Computed values

Fe<sub>3</sub>Sn (P6<sub>3</sub>/mmc), opposite spins on successive (0001) layers by GGA-PBEsol -> net magnetization 0.0 μ_B/atom [observed: Fe3Sn (P63/mmc): net moment 1.7 μB/atom (at 2 K, by SQUID magnetometry, on a single crystal)]
FeMnNi (I4mm), (001) biaxial strain, ε = +1.5% by revTPSS (remark: doubtful: the cells may be in different spin or electronic states, so their differences needn't come from the stated change) -> net magnetization 0.2 μ_B/atom
Bi<sub>4</sub>CaCdMn<sub>2</sub> (Pmm2) by r²SCAN -> net magnetization 0.0 μ_B/atom
MnNa<sub>2</sub>O<sub>8</sub>V<sub>3</sub> (R3c) by PBE+U -> net magnetization 0.6 μ_B/atom
HfO<sub>8</sub>TaTi<sub>2</sub> (Imm2), constrained to the HfTi<sub>2</sub>VO<sub>8</sub> lattice by GGA-PBEsol -> net magnetization 0.1 μ_B/atom
CoIn<sub>2</sub>Ni (P4/mmm) by GGA-PBE -> net magnetization 0.1 μ_B/atom
IrMnO<sub>8</sub>Sr<sub>4</sub> (P4/mmm) by r²SCAN -> net magnetization 0.3 μ_B/atom
CdMnTe<sub>2</sub> (P4/mmm) by GGA-PBE (remark: not the ground state) -> net magnetization 1.2 μ_B/atom
MoTe<sub>4</sub>V (P-6m2), constrained to the TaMoTe<sub>4</sub> lattice by DFT-LDA -> net magnetization 0.1 μ_B/atom
1T-CrSe<sub>2</sub> by HSE -> net magnetization 0.8 μ_B/atom
F<sub>11</sub>FeHf<sub>2</sub>Li (C2/m) by PBE+U -> net magnetization 0.3 μ_B/atom
O<sub>6</sub>Sc<sub>2</sub>TiY (R32) by mBJ -> net magnetization 0.1 μ_B/atom